| Formula | Symmetry | System | observed | Method | Remark | Result |
|---|---|---|---|---|---|---|
| Si2N2O | Cmc21 | uniaxial strain ∥ [001]: -1% | Si2N2O (Cmc21): a = 8.843, b = 5.473, c = 4.835 Å (diffraction, on the paper's own axes); unstrained Si2N2O (orthorhombic, Cmc21): density = 2.81 g/cm³ (theoretical (full) density) | r²SCAN | - | a-axis lattice constant 8.900 Å; unit-cell parameter b 5.506 Å; c-axis length 4.807 Å; mass density 2.825 g cm⁻³; average nearest-neighbor distance 1.661 Å; minimum distance from O to its nearest neighbors 1.626 Å |
| CaBaGe4Se10 | P1 | - | - | PBEsol | - | polycrystalline shear modulus in the Voigt-Reuss-Hill approximation 13.68 GPa; aggregate Young's modulus Y (VRH) 35.57 GPa; νH 0.300; polycrystalline P-wave velocity 3.128 km/s; isotropic aggregate VS 1.672 km/s |
| Cd2Mg3Se5 | I-4m2 | with the lattice vectors of Mg3Hg2Se5 | - | r²SCAN | without LO-TO splitting | highest phonon wavenumber at q = 0 (without LO–TO splitting) 318 1/cm |
| LiIrTe2 | R-3m | - | - | PBEsol | - | atomic volume 23 A^3/atom |
| Ga2Li2SeTe3 | C2 | - | - | SevenNet-l3i5 (machine-learned potential) | - | bulk elastic modulus 28 GPa |
| TiHfOS | R3m | - | - | r2SCAN+rVV10 | - | electronic density of states near the Fermi level (within about 0.2 eV) 0.453 states/eV per atom; mean Fermi velocity ⟨vF⟩ 3.908 10⁵ m/s; Drude plasma energy ħω_p averaged over directions 4.424 eV; in-plane Drude plasma frequency 4.829 eV; unscreened plasma frequency along c 3.475 eV; ⟨ρλ⟩ (orientational average) 13.06 10⁻¹⁶ Ω m² |
| Sc2HfInC | P4/mmm | +1.5% uniaxial strain along [110] | - | r²SCAN | - | atomic volume 19 A^3/atom |
| MgO2 | Pa-3 | - | formation enthalpy = -622 kJ/mol (298 K) | LDA | - | E_form -2.0 eV per atom |
| Ga2AsSb | Cm | uniaxial strain ∥ [100]: +3% | - | r²SCAN | - | E(ε) − E(0) 8.043 meV atom⁻¹; uniaxial stress σ (positive in tension) 3.309 GPa |
| BiNa2CsBr6 | R3 | ε_biax = +1.2% in the (0001) plane | - | PET-OMat-S (machine-learned potential) | - | atomic volume 38 A^3/atom |
| AlFeVMo | P4mm | with the lattice vectors of MoMnFeAl | - | PBEsol+DMFT | - | max. long-lived d moment (PM state) 0.806 Bohr magnetons; maximum equal-time d-shell moment 1.982 Bohr magnetons; quasiparticle mass renormalization 1.709 |
| AlRhBr6 | C2 | - | - | mBEEF | - | calculated Eg 2.3 eV |